{"compound": "Hg3Te2At2", "space_group": "I213, No. 199", "method": "HSE", "calculated bandgap energy [eV]": 2.04}
{"compound": "Al(HF2)F2", "space_group": "P21/c, No. 14", "method": "r²SCAN", "calculated bandgap energy [eV]": 8.96}
{"compound": "Mn5Co3As4", "space_group": "Pm, No. 6", "method": "r²SCAN", "calculated bandgap energy [eV]": 0.00}
{"compound": "YRhIr", "space_group": "Imma, No. 74", "method": "HSE", "calculated bandgap energy [eV]": 0.00}
{"compound": "Ni3In2O6", "space_group": "C2/m, No. 12", "method": "r²SCAN+U", "calculated bandgap energy [eV]": 2.18}
{"compound": "cubic K2SiF6", "method": "HSE", "calculated bandgap energy [eV]": 9.59, "measured": "optical gap = 9.6 eV (powder, 7.3 K, exciton peak in synchrotron VUV luminescence excitation spectrum)"}
{"compound": "LiSr4AsSe3", "space_group": "P3m1, No. 156", "method": "HSE", "calculated bandgap energy [eV]": 1.99}
{"compound": "CaZnOS", "space_group": "P63mc, No. 186", "method": "DD-r²SCANH with spin-orbit coupling", "calculated bandgap energy [eV]": 4.90, "measured": "optical gap = 4.5 eV (the peak of the host exciton's band, not its onset, at 10 K, by luminescence excitation spectroscopy, on a powder)"}